Computed values

When Ca2La4Hf2ON (I4/mmm) is calculated with PET-OMat-S (machine-learned potential), the atomic volume is 25.4 Å³/atom. We ran r2SCAN+D3(BJ) on 3R-WS2 (R3m) and found that its atomic volume is 18.0 Å³/atom. When it is measured, the volume is 17.74 Å³/atom (diffraction). We ran GFN1-xTB (tight binding) on Ga2AlAs3 (P3m1) and found that its atomic volume is 23.2 Å³/atom. When Ba2AuO2Br (R-3m) is calculated with PET-OMAD-S (machine-learned potential), the atomic volume is 26.5 Å³/atom. When BeZn2S3 (P3m1) (at 1 GPa) is calculated with HSE06, the atomic volume is 17.8 Å³/atom. When BeZn3Se2Te2 (Pmm2) (at 1.5 GPa) is calculated with r²SCAN, the atomic volume is 23.5 Å³/atom. When SrGaInS4 (P4/nbm) is calculated with SevenNet-0 (machine-learned potential), the atomic volume is 25.5 Å³/atom. When AgCuHgGeS4 (I-4) is calculated with rSCAN, the atomic volume is 21.5 Å³/atom. When Ba2CuAgC (P4/mmm) is calculated with LDA, the atomic volume is 24.1 Å³/atom. We ran r²SCAN on K2PdSe2 (Immm) and found that its atomic volume is 27.1 Å³/atom. We ran r2SCAN+SOC on ordered Mg2PtIn0.5Al0.5 (P-6m2) and found that its atomic volume is 18.6 Å³/atom. We ran vdW-DF-cx on rock-salt CaTe (Fm-3m) (+1.5% biaxial strain in the (110) plane) and found that its atomic volume is 32.4 Å³/atom. Measurements on unstrained CaTe (Fm-3m) find a volume of 31.93 Å³/atom (diffraction).